Computed values

Task: estimate the r2SCAN meta-GGA result for the (101) LiTb2Pd5 surface (space group I4/mmm).
Answer: surface formation energy 1.4 J/m²

Task: estimate the r2SCAN meta-GGA result for the (010) Mo4O11 surface (space group P21/c).
Answer: surface formation energy 0.7 J/m²

Q: What does r2SCAN+rVV10, against HSE06's band edges give for Fe incorporated on the Cu sublattice (Fe_Cu) in CuGaTeSe (space group I212121)?
A: The depth of the donor charge transition level from the CBM is 0.58 eV, the depth of the deepest CTL from the closest band edge is 0.58 eV, the defect-related photoluminescence (PL) peak energy is 0.56 eV and the classical capture barrier height in the configuration coordinate diagram is 0.91 eV.

Task: estimate the r2SCAN meta-GGA result for HfCuSi (space group Pnma).
Answer: formation energy per atom -0.6 eV atom⁻¹

Task: estimate the HSE06 hybrid DFT result for BaAl4O7 (space group Pnma).
Answer: calculated smallest valence-to-conduction band separation at the same k-point 6.13 eV and calculated band-gap energy (incl. SOC) 6.03 eV

Task: estimate the r2SCAN meta-GGA result for ZrVGe (space group P4/nmm).
Answer: cell volume per atom 17 Å³/atom

Q: What does r2SCAN+D4 give for Pr3P2 (space group R-3m)?
A: The shear modulus is 31 GPa and the Young's modulus is 77 GPa.

Task: estimate the HSE06 hybrid DFT result for α-PbO (space group P4/nmm).
Answer: calculated smallest valence-to-conduction band separation at the same k-point 3.25 eV and calculated band-gap energy (incl. SOC) 1.81 eV
Experiment gives PbO (P4/nmm) a smallest direct gap of 2.84 eV (300 K, optical absorption) and a band gap of 1.96 eV (α, direct).